G0W0 from r2SCAN run on spinel Y2CdS4 (space group Fd-3m, No. 227) finished: minimum direct G0W0 band gap (r2SCAN starting point) = 2.70 eV, minimum direct gap minus fundamental gap from G0W0 on top of r2SCAN = 0.00 eV
G0W0 from r2SCAN run on MgP4 (space group P21/c) finished: minimum direct G0W0 band gap (r2SCAN starting point) = 1.46 eV, minimum direct gap minus fundamental gap from G0W0 on top of r2SCAN = 0.13 eV
G0W0 from r2SCAN run on Ag3HS2 (space group R-3m, No. 166) finished: minimum direct G0W0 band gap (r2SCAN starting point) = 2.88 eV, minimum direct gap minus fundamental gap from G0W0 on top of r2SCAN = 0.21 eV
G0W0 from r2SCAN run on In2GaAlSe6 (space group Pm) finished: minimum direct G0W0 band gap (r2SCAN starting point) = 1.77 eV, minimum direct gap minus fundamental gap from G0W0 on top of r2SCAN = 0.04 eV
G0W0 from r2SCAN run on Rb2ZrO3 (space group Cmcm, No. 63), start: r²SCAN finished: minimum direct G0W0 band gap (r2SCAN starting point) = 5.85 eV, minimum direct gap minus fundamental gap from G0W0 on top of r2SCAN = 0.04 eV
G0W0 from r2SCAN run on HgZn2S3 (space group Cc, No. 9) finished: minimum direct G0W0 band gap (r2SCAN starting point) = 2.30 eV, minimum direct gap minus fundamental gap from G0W0 on top of r2SCAN = 0.00 eV
G0W0 from r2SCAN run on LiIn2P2 (space group R-3m, No. 166), start: r²SCAN finished: minimum direct G0W0 band gap (r2SCAN starting point) = 1.29 eV, minimum direct gap minus fundamental gap from G0W0 on top of r2SCAN = 0.00 eV
G0W0 from r2SCAN run on anatase TiO2 (space group I41/amd), start: r²SCAN finished: minimum direct G0W0 band gap (r2SCAN starting point) = 4.03 eV, minimum direct gap minus fundamental gap from G0W0 on top of r2SCAN = 0.36 eV; vs measured: smallest direct gap 3.98 eV (anatase, experiment quoted from earlier work)
G0W0 from r2SCAN run on Na3O(NO2) (space group Amm2, No. 38) finished: minimum direct G0W0 band gap (r2SCAN starting point) = 2.94 eV, minimum direct gap minus fundamental gap from G0W0 on top of r2SCAN = 0.01 eV
G0W0 from r2SCAN run on wurtzite-derived Zn3MoN4, start: r²SCAN finished: minimum direct G0W0 band gap (r2SCAN starting point) = 3.57 eV, minimum direct gap minus fundamental gap from G0W0 on top of r2SCAN = 0.23 eV
G0W0 from r2SCAN run on KTl2GaF6 (space group Fm-3m, No. 225), start: r²SCAN finished: minimum direct G0W0 band gap (r2SCAN starting point) = 7.75 eV, minimum direct gap minus fundamental gap from G0W0 on top of r2SCAN = 0.00 eV
G0W0 from r2SCAN run on KAg2PS4 (space group I-42m) finished: minimum direct G0W0 band gap (r2SCAN starting point) = 3.22 eV, minimum direct gap minus fundamental gap from G0W0 on top of r2SCAN = 0.72 eV